With LDA, we obtain for ZnIn2S4 in Fd-3m a cell length a of 10.46 Å. Measurements on it find a = 10.622 Å.
With PBE, we obtain for W2MoSi6 in C2/m a cell length a of 12.04 Å, a b of 4.561 Å, a unit-cell edge length c of 4.545 Å, a ρ_calc of 8.559 g/cc, a mean nearest-neighbour distance of 2.605 Å and a conventional unit cell angle β of 100.7 degrees.
Calculations on PbSnSTe in R3m with PBE yield a cell length a of 4.388 Å, a unit-cell edge length c of 21.60 Å, a ρ_calc of 6.716 g/cc, a mean nearest-neighbour distance of 3.021 Å and a minimum atomic pair distance r_min of 2.960 Å.
With PBEsol, we obtain for SrSi2 in R-3m a cell length a of 3.895 Å, a unit-cell edge length c of 16.68 Å, a ρ_calc of 3.268 g/cc, a mean nearest-neighbour distance of 2.700 Å and a minimum atomic pair distance r_min of 2.439 Å. In experiments on SrSi2 (phase not stated), the density is 3.35 g/cm³ (cubic).
Calculations on Pb3CdS4 in R-3m with PBE yield a cell length a of 4.159 Å, a unit-cell edge length c of 40.71 Å, a ρ_calc of 7.046 g/cc, a mean nearest-neighbour distance of 2.916 Å and a minimum atomic pair distance r_min of 2.809 Å.
Calculations on silicon-site aluminum (Al_Si) (next to 3 Hf, 4 Si and 1 Ti) in HfTiSi4 in C2/m (4.17% Al-doped) with PBE yield a cell length a of 14.10 Å, a b of 3.631 Å, a unit-cell edge length c of 7.253 Å, a mean dopant-site bond length (CN = 8) of 2.698 Å and a per-atom volume change ΔV/V0 of 0.407 %.
With PBEsol, we obtain for tantalum-site tungsten (W_Ta) (site 1 of 2) in YScTa2O8 in P2 (1 in every 4 substituted) a cell length a of 4.985 Å, a b of 5.589 Å, a unit-cell edge length c of 5.158 Å, a mean dopant-site bond length (CN = 6) of 1.984 Å and a per-atom volume change ΔV/V0 of -1.110 %.
Calculations on Sc4Y3N7 in C2/m with PBEsol yield a cell length a of 10.88 Å, a b of 3.292 Å and a unit-cell edge length c of 9.847 Å.
Calculations on Zr substituting for Nb in TaNbAl6 in P4/mmm (1 in 4) with PBEsol yield a cell length a of 3.835 Å, a unit-cell edge length c of 8.579 Å, a mean dopant-site bond length (CN = 12) of 2.846 Å and a per-atom volume change ΔV/V0 of 1.209 %.
With PBEsol, we obtain for oxygen-site nitrogen (N_O) (site 2 of 3) in HfTi3O8 in Cmmm (12.5% N-doped) a cell length a of 6.553 Å, a b of 6.720 Å, a unit-cell edge length c of 6.077 Å, a mean dopant-site bond length (CN = 3) of 2.042 Å and a per-atom volume change ΔV/V0 of 2.051 %.
Calculations on selenium-site chlorine (Cl_Se) (site 1 of 3) in nevskite (BiSe) (1 in every 18 substituted) with r2SCAN+D3(BJ) yield a cell length a of 4.241 Å, a unit-cell edge length c of 23.20 Å, a mean dopant-site bond length (CN = 3) of 2.973 Å and a per-atom volume change ΔV/V0 of 0.533 %.
With PBEsol, we obtain for HfGeTe4 in Cmc21 a cell length a of 3.952 Å, a b of 15.83 Å, a unit-cell edge length c of 10.85 Å, a ρ_calc of 7.451 g/cc, a mean nearest-neighbour distance of 2.730 Å and a minimum atomic pair distance r_min of 2.677 Å. Measurements on it find a = 3.979, b = 15.953, c = 10.973 Å (290 K, diffraction, on the paper's own axes) and a density of 7.35 g/cm³ (orthorhombic, 113 K, X-ray density).
Calculations on rock-salt SnAs in Fm-3m with PBE yield a cell length a of 5.808 Å. In the lab, it shows a = 5.692 Å (cubic).
With PBE, we obtain for nitrogen-site phosphorus (P_N) (next to 4 Hf and 2 Ti) in Hf3TiN4 in I4/mmm (1 in every 16 substituted) a cell length a of 4.530 Å, a unit-cell edge length c of 9.097 Å, a mean dopant-site bond length (CN = 6) of 2.423 Å and a per-atom volume change ΔV/V0 of 3.439 %.
Calculations on sulfur-site nitrogen (N_S) (next to 3 Co and 1 S) in FeCo3S8 in R-3 (1 in every 16 substituted) with PBEsol yield a cell length a of 7.555 Å, a unit-cell edge length c of 9.196 Å, a mean dopant-site bond length (CN = 4) of 2.068 Å and a per-atom volume change ΔV/V0 of -2.699 %.
With PBE, we obtain for a (0001) slab of Nb2Mn (slab thickness ca. 11 Å, Miller indices {111} referred to the underlying cubic lattice) a cell length a of 4.356 Å, a mean nearest-neighbour distance of 2.636 Å and an out-of-plane distance between the outermost atoms of 10.02 Å.
Calculations on indium-site scandium (Sc_In) (site 1 of 2) in In2GaAlS6 in R3 (1 in every 6 substituted) with PBEsol yield a cell length a of 6.300 Å, a unit-cell edge length c of 17.11 Å, a mean dopant-site bond length (CN = 6) of 2.568 Å and a per-atom volume change ΔV/V0 of -0.374 %.
Calculations on Nb3Te4 in P6_3/m with r2SCAN yield a cell length a of 10.80 Å and a unit-cell edge length c of 3.665 Å. When it is measured, a = 10.671, c = 3.647 Å.
With r2SCAN, we obtain for AgO in P4_2/mmc a cell length a of 3.235 Å and a unit-cell edge length c of 5.549 Å.
Calculations on indium-site mercury (Hg_In) (site 2 of 2) in In5GaN6 in P31m (1 in every 15 substituted) with r2SCAN yield a cell length a of 6.049 Å, a unit-cell edge length c of 5.639 Å, a mean dopant-site bond length (CN = 4) of 2.311 Å and a per-atom volume change ΔV/V0 of 0.599 %.
Calculations on germanium-site bismuth (Bi_Ge) (site 2 of 2) in Ge5SiN8 in I-4 (1 in every 10 substituted) with PBE yield a cell length a of 6.920 Å, a unit-cell edge length c of 6.988 Å, a mean dopant-site bond length (CN = 4) of 2.167 Å and a per-atom volume change ΔV/V0 of 4.847 %.
With PBEsol, we obtain for BaSrRhO4 in I4mm a cell length a of 3.919 Å, a unit-cell edge length c of 12.85 Å, a ρ_calc of 6.594 g/cc, a mean nearest-neighbour distance of 2.146 Å and an average distance from Rh to its 6 nearest neighbors of 1.989 Å.
Calculations on carbon-site boron (B_C) (site 2 of 3) in Ti8C5 in R-3m (1 in every 10 substituted) with PBE yield a cell length a of 6.167 Å, a unit-cell edge length c of 14.90 Å, a mean dopant-site bond length (CN = 6) of 2.219 Å and a per-atom volume change ΔV/V0 of 1.276 %.
With PBE+D3(BJ), we obtain for hafnium-site lanthanum (La_Hf) in HfZrSe2Te2 in P3m1 (1 in every 4 substituted) a cell length a of 3.887 Å, a unit-cell edge length c of 12.55 Å, a mean dopant-site bond length (CN = 6) of 2.993 Å and a per-atom volume change ΔV/V0 of 3.563 %.